Calculated properties

- A15 Nb3Pt (space group Pm-3n), +1.5% biaxial strain in the (111) plane: PET-OMAD-S (machine-learned potential) energy relative to the unstrained cell 5.851 meV/atom, mean in-plane stress, positive in tension 3.659 GPa
- K₂HfF₆ (potassium hafnium fluoride) (space group C2/c), (001) plane strained biaxially by +1%: PBEsol (remark: doubtful) hole mass (harmonic mean over directions) 8.180 m_e
- zinc-blende InP (space group F-43m), +1.2% biaxial strain in the (001) plane: RPBE electron effective mass 0.06 m_e [experiment: unstrained InP (zincblende, F-43m): electron mass 0.077 m_e (300 K)]
- SiO₂ (silicon(IV) oxide) (space group P6₂22), (101̄0) plane strained biaxially by +3%: GLLB-SC electron effective mass 0.56 m_e [experiment: SiO2 (amorphous): electron mass 0.5 m_e (film, tunnelling effective mass, thermally grown thin oxide, Fowler-Nordheim tunnelling)]
- CoFeB (space group Fmmm): PW91 density of states within about 0.2 eV of the Fermi level 0.775 states/eV per atom, spin polarisation near the Fermi level -23.83 %, largest spin moment on one atom 1.917 μB
- AlB₅N₆ (space group P6̄2m), (0001) plane strained biaxially by +4.5%: PBE+D3(BJ) strain normal to the (0001) plane -0.201 %
- Si (space group Ia-3), +3% biaxial strain in the (001) plane, other dimensions held: EDIP (force field) (remark: without LO-TO splitting) highest zone-center phonon 577 cm-1 [experiment: unstrained Si (Fd-3m): highest zone-centre phonon 520 cm⁻¹ (Raman scattering)]
- W2S3Se (space group P-6m2), P-6m2 order with 15% unlike pairs: GFN1-xTB (tight binding) energy relative to the P3m1 order -5.163 meV/atom
- GaIn₅Te₂Se₄ (space group P3m1), (0001) plane strained biaxially by +3.6%, remaining dimensions unchanged: PBE+D3(BJ) mean distance to the nearest neighbour 2.735 Å, shortest distance from Ga to its first shell of neighbours 2.634 Å, longest distance from Ga to its first shell of neighbours 2.661 Å
- Bi₄Pt₄Y₃La (space group Cm), (001) plane strained biaxially by +2.4%, remaining dimensions unchanged: PBEsol energy relative to the unstrained cell 18.47 meV/atom, mean in-plane stress, positive in tension 4.668 GPa
- Mo₃Ta₃C₄Si₂ (space group P3̄m1): PBE formation energy -0.3 eV/atom
- InTiMgC (space group P6̄m2): r2SCAN density 5.085 g/cm³, mean distance to the nearest neighbour 2.386 Å, lattice constant a 3.218 Å, lattice constant c 14.49 Å, mean distance from the Ti site to its 3 nearest neighbours 2.070 Å
- SnTiPb₂O₆ (space group P4/mmm), at p = 6 GPa: PET-MAD-S 1.6 (machine-learned potential) volume 12 Å³/atom
- CSiO₄ (space group P6₃): PBEsol volume 12 Å³/atom
- cubic potassium chlorostannate (space group Fm3̄m): HSE06@PBE theoretical band gap 3.7 eV
- GaAs (gallium monoarsenide) (space group P6₃mc), with the lattice vectors of InAs: r2SCAN+D3(BJ)-ATM lowest optical phonon at the zone centre (negative if imaginary) 66.50 cm⁻¹
- hcp Ir (space group P63/mmc), +3% biaxial strain in the (11-20) plane: PBE density of states within about 0.2 eV of the Fermi level 1.318 states/eV per atom, energy relative to the unstrained cell 51.80 meV/atom, mean in-plane stress, positive in tension 17.96 GPa
- A15 vanadium-gallium (space group Pm3̄n), at p = 16 GPa: PBE volume 13 Å³/atom
- beta-YPS, -0.5% strain applied along the [001] axis: PBE volume 13 Å³/atom [experiment: unstrained Y2Si2O7 (C2/m): volume 12.92 Å³/atom (280 K, diffraction)]
- AgCo₂Rh (space group P3m1): PBE volume 14 Å³/atom
- NaIO₂F₂ (space group Cmcm), (010) plane strained biaxially by +2.4%, remaining dimensions unchanged: HSE06@PBE theoretical smallest direct gap 6.022 eV
- rutile-type iron difluoride, [001] axis strained by +1%, remaining dimensions unchanged: SevenNet-0 (machine-learned potential) (remark: without LO-TO splitting) highest zone-center phonon 366 cm-1 [experiment: unstrained FeF2 (P42/mnm): highest zone-centre phonon 496 cm⁻¹ (polarized Raman scattering at room temperature)]
- Li4AgInSn2 (space group R-3m): PBE (remark: doubtful: it includes the strain energy of another functional's geometry) formation energy -0.3 eV/atom
- BiAuSe₂ (space group P3m1): PBEsol formation energy 0.0 eV/atom
- In₂SeS (space group R3m), strained +1.12% in shear between [11̄00] and [0001]: PBE+D3(BJ) mean distance to the nearest neighbour 2.597 Å, shortest distance from Se to its first shell of neighbours 2.640 Å, longest distance from Se to its first shell of neighbours 2.641 Å
- rock-salt indium monoantimonide: LDA volume 27 Å³/atom [experiment: InSb (F-43m): volume 33.85 Å³/atom (diffraction)]
- wurtzite boron antimonide: PBEsol formation energy 0.4 eV/atom
- Al₂YLaO₆ (space group I4̄2m), -1.6% strain applied along the [100] axis: PBEsol electron effective mass 0.63 m_e
- PtSi (platinum monosilicide) (space group F4̄3m): MS2 density of states within about 0.2 eV of the Fermi level 0.407 states/eV per atom, mean Fermi velocity 9.610 10⁵ m/s
- GaAlAsSb (space group R3m): PET-OMat-S (machine-learned potential) elastic constant C44 28.89 GPa
- Zr₂PbBaO₆ (space group P4/mmm), (001) plane strained biaxially by +1%: GW (G0W0@PBE) theoretical band gap 3.9 eV
- InYN₂ (space group P4/nmm), (001) plane strained biaxially by -0.75%: PBE theoretical band gap 0.8 eV